- HgCd2O3 [Cm]: SevenNet-l3i5 (machine-learned potential) bulk modulus B0 82 GPa
- Nb3Sn [Pm-3m], -1% biaxial strain in the (111) plane: PW91 volume per atom 19 Å^3/atom; vs lab value: unstrained Nb3Sn (Pm-3n): volume = 18.33 Å³/atom (diffraction)